Calculated properties

With DFT (PBEsol), we obtain for NaAgGaAlO4 (#5) an atomic volume of 12.8 A^3/atom. With r2SCAN+D3(BJ), we obtain for ZrSnTe4 (#36) (+1.5% uniaxial strain along [010]) an E_strained − E_unstrained of 0.468 meV/atom and an applied uniaxial stress (σ > 0 for tension) of 0.335 GPa. Calculations on Hf4BP3 (Pm-3m) (at 6 GPa) with hybrid DFT (HSE06) yield a density of states N(E) averaged over approximately EF ± 0.2 eV of 0.219 states/eV per atom. With DFT (PBEsol), we obtain for Na2AlBO4 (#82) an atomic volume of 10.4 A^3/atom. Calculations on BaCe4Y4 (#139) with DFT (PBEsol) yield an atomic volume of 30.1 A^3/atom. Calculations on Na2TaNbO6 (Imm2) with hybrid DFT (HSE06) yield a theoretical VBM–CBM gap of 3.61 eV. Calculations on Ag2MnGaSe4 (#39) with DFT (r2SCAN) yield a net spin moment of 0.52 μ_B/atom. With PET-OMAD-S (machine-learned potential), we obtain for Ba2MgAs2 (Ibam) a ΔHf of -1.02 eV atom⁻¹. Calculations on Cs2PbZn2S4 (#12) with DFT (r2SCAN) yield an absorption edge at α = 10 μm⁻¹ of 3.392 eV, a reflectance at 589 nm of 19.06 %, a refractive index at 589 nm of 2.550, a 589 nm extinction coefficient of 0.000, a refractive index at 193 nm of 1.757 and a 193 nm extinction coefficient of 1.279. Calculations on C3H6N2S (P21/c) (at 1 GPa) with PET-OMAD-S+D3(BJ) (machine-learned potential) (remark: doubtful: the cells may differ in a second way, such as a distortion that only some of them made, so their differences needn't come from the stated change; without LO-TO splitting) yield a highest Γ-point phonon frequency of 3351 1/cm. With MACE-MPA-0 (machine-learned potential), we obtain for Sc6Pd2Ga3Sn (#107) a ΔHf of -0.69 eV atom⁻¹. In experiments on H8Fe3P2O12 (P21/c), the volume is 8.92 Å³/atom (4 K, diffraction). With r2SCAN+rVV10, we obtain for H8Fe3P2O12 (#14) an atomic volume of 8.8 A^3/atom. With DFT (PBEsol), we obtain for SrMnZnP (#129) a transverse wave speed cT in a polycrystalline solid of 2.043 km s⁻¹ and a Debye characteristic temperature from elastic data of 253.7 K. Calculations on AsS (P-3m1) with HSE06+D3(BJ) yield a theoretical minimum direct energy gap of 0.374 eV. Calculations on Si3As4 (#215) (-3% uniaxial strain along [111]) with PET-MAD-S 1.6 (machine-learned potential) (remark: without LO-TO splitting) yield a highest Γ-point phonon frequency of 443 1/cm. With DFT (PBEsol), we obtain for PdAgSn6 (R-3) a bulk modulus K of 64 GPa. With vdW-DF3-opt2, we obtain for Ti2WSn (#63) a density of states N(E) averaged over approximately EF ± 0.2 eV of 0.419 states/eV per atom. With hybrid DFT (HSE06), we obtain for Mo2Ru3Ni3 (P-6m2) a theoretical VBM–CBM gap of 0.00 eV. With DFT (PBEsol), we obtain for Ba2CuFeO3S (#129) (-3.6% biaxial strain in the (100) plane, other dimensions held) a reflectance at 589 nm of 23.34 %, a refractive index at 589 nm of 2.835, a 589 nm extinction coefficient of 0.294, a refractive index at 193 nm of 2.049 and a 193 nm extinction coefficient of 1.111. Calculations on a sheet of ordered SnSe0.5Te0.5 with DFT (PBEsol) (remark: doubtful) yield an effective mass of electrons of 0.09 m_e. Calculations on Mn4C (#221) (on the lattice of Mn4N) with hybrid DFT (HSE06) yield a bulk modulus K of 101 GPa. With optB88-vdW, we obtain for PdSe2 (Pnnm) (on the lattice of NiSe2) a density of states N(E) averaged over approximately EF ± 0.2 eV of 0.545 states/eV per atom. With DFT (PBEsol), we obtain for Ta6MoW4Co (#44) a density of states N(E) averaged over approximately EF ± 0.4 eV of 0.645 states/eV per atom. Calculations on Na2SiMoN4 (#82) with DFT (r2SCAN) yield a bulk modulus K of 85 GPa. Calculations on ordered Sr1.5Ca1.5Ge5 (#5) with DFT (r2SCAN) yield a ΔHf of -0.54 eV atom⁻¹. Calculations on CdTiSeO6 (#163) with mBJ yield an effective mass of electrons of 1.21 m_e. Calculations on ordered PdPtSi0.75Ge0.25 (#107) with hybrid DFT (HSE06) yield a theoretical VBM–CBM gap of 0.00 eV. Calculations on Ce2PdIn8 (P4/mmm) with PBEsol+SOC yield a net spin moment of 0.10 μ_B/atom. With r2SCAN+D4, we obtain for C6H2B2Cl2O4 (#2) a ΔHf of -0.86 eV atom⁻¹. Calculations on TiMoRu2 (#123) (+1.6% biaxial strain in the (100) plane, other dimensions held) with TPSS yield a theoretical VBM–CBM gap of 0.00 eV. With r2SCAN+D3(BJ), we obtain for Se2S (#4) (at 8 GPa) (remark: doubtful) a harmonic mean of the directional hole effective masses of 0.442 m_e. Calculations on Sn4H8N2S2 (#15) (-1% biaxial strain in the (001) plane) with r2SCAN+rVV10 yield a maximum first-shell H–neighbour separation r_max of 1.720 Å and a lattice strain Δd/d0 of the (001) planes of 0.391 %.